CdZnSiO4 (Imma) by MACE-MPA-0 (machine-learned potential) (remark: without LO-TO splitting) -> highest-frequency Γ mode without LO–TO splitting 772 cm⁻¹
BaSrPI (#160) by GGA-PBEsol (remark: without LO-TO splitting) -> highest-frequency Γ mode without LO–TO splitting 216 cm⁻¹
MgHgS2 (R3m), -3% biaxial strain in the (0001) plane by vdW-DF-cx (remark: without LO-TO splitting) -> highest-frequency Γ mode without LO–TO splitting 359 cm⁻¹
delta′-niobium nitride by LDA (remark: without LO-TO splitting) -> highest-frequency Γ mode without LO–TO splitting 678 cm⁻¹
ZrIrSi2 (Pmn21) by PET-MAD-S 1.6 (machine-learned potential) (remark: without LO-TO splitting) -> highest-frequency Γ mode without LO–TO splitting 401 cm⁻¹
Al₄Te₂SeS (#156), at 8 GPa by LDA (remark: without LO-TO splitting) -> highest-frequency Γ mode without LO–TO splitting 504 cm⁻¹
cubic perovskite barium titanate, +1.5% shear deformation between [110] and [001] by rigid-ion Morse (force field) (remark: without LO-TO splitting) -> highest-frequency Γ mode without LO–TO splitting 651 cm⁻¹ [experiment: unstrained BaTiO3 (P4mm): highest zone-centre phonon 519 cm⁻¹ (polycrystal, Raman)]
Co₆PtMn (#123) by SevenNet-0 (machine-learned potential) (remark: without LO-TO splitting) -> highest-frequency Γ mode without LO–TO splitting 209 cm⁻¹